First-principles data

We ran r2SCAN-L on Nb3Pt4 (space group I4/mmm, no. 139) and found that its mean atomic volume is 17 Å³/atom. We ran GGA-PBEsol on ZrVAl2 (space group I4/mmm, no. 139) (on the lattice of TiVAl2) and found that its lowest zone-centre optic mode frequency (negative when imaginary) is 137.8 cm^-1, its 300 K lattice-scattering resistivity in the basal plane is 20.00 μΩ cm, its phonon contribution to the c-axis resistivity at 300 K is 22.91 μΩ cm, its electron-phonon coupling constant λ is 0.459 and its electronic MFP λe (T = 300 K) is 6.123 nm. When Be6S5O (space group P31m) (+0.8% biaxial strain in the (0001) plane) is calculated with r2SCAN+D3(BJ), the strain-induced change in total energy is 1.384 meV/atom and the average in-plane normal stress (+ tensile, − compressive) is 2.140 GPa. When anatase-type ZrO2 (at 4 GPa) is calculated with PET-OMat-S (machine-learned potential), the mean atomic volume is 14 Å³/atom. In experiments on ZrO2 (P21/c) at ambient pressure, the volume is 11.70 Å³/atom (diffraction). We ran HSE on BeZnTe2 (space group I-42d) and found that its calculated VBM–CBM gap is 2.8 eV. When Mg4SSe2Te (space group P-4m2) (+0.8% uniaxial strain along [110]) is calculated with r2SCAN0, the calculated lowest direct bandgap is 3.980 eV. We ran RPA@r2SCAN on hcp In (space group P63/mmc) (started as Cmcm) and found that its total-energy difference E − E_I4/mmm is 14.99 meV/atom. We ran r²SCAN on Cu2STe (space group R3m, no. 160) and found that its crystal density is 5.771 g/cc, its average nearest-neighbor distance ⟨dNN⟩ is 2.330 Å, its lattice parameter along the a axis is 3.800 Å, its lattice constant c is 39.59 Å and its average Cu-site bond length (4 nearest neighbors) is 2.394 Å. We ran LDA on La4Cu2LiZnSi4 (space group Imm2, no. 44) and found that its mean density of states in a window of roughly ±0.4 eV centred on EF is 0.614 states/eV per atom. We ran GGA-PBEsol on ScInN2 (space group Cmmm, no. 65) and found that its calculated lowest direct bandgap is 1.394 eV. When rhombohedral NaNbO3 (space group R3c, no. 161) is calculated with GGA-PBEsol, the mean atomic volume is 12 Å³/atom. As measured, NaNbO3 (R3c) has a volume of 11.93 Å³/atom (84 K, diffraction). We ran GGA-PBEsol on Cu2CdGeS2Se2 (space group Fmm2, no. 42) and found that its Hill shear modulus is 26.49 GPa, its Young's modulus E in the Hill approximation is 70.85 GPa, its polycrystalline Poisson's ratio ν (Hill average) is 0.337, its longitudinal sound speed in the polycrystalline material is 4.512 km s⁻¹ and its speed of sound (shear waves, polycrystal) is 2.235 km s⁻¹. We ran OFR2 on TaW4 (space group R-3m, no. 166) (+1% biaxial strain in the (11-20) plane) and found that its mean density of states in a window of roughly ±0.2 eV centred on EF is 0.382 states/eV per atom, its strain-induced change in total energy is 4.290 meV/atom and its average in-plane normal stress (+ tensile, − compressive) is 4.582 GPa. We ran HISS on NiGe (space group P4/nmm, no. 129) (-1.5% biaxial strain in the (110) plane) and found that its mean density of states in a window of roughly ±0.2 eV centred on EF is 0.210 states/eV per atom, its mean Fermi speed is 8.676 10⁵ m/s, its strain-induced change in total energy is 7.341 meV/atom and its average in-plane normal stress (+ tensile, − compressive) is -6.590 GPa. We ran GAM on LaYO3 (space group P2/m, no. 10) and found that its ε∞ (isotropic average) is 4.562 and its n_avg (long-wavelength limit, mean over directions) is 2.136. We ran optB86b-vdW on Ti2GaC (space group R-3m, no. 166) and found that its formation energy from the elements is -0.8 eV/atom.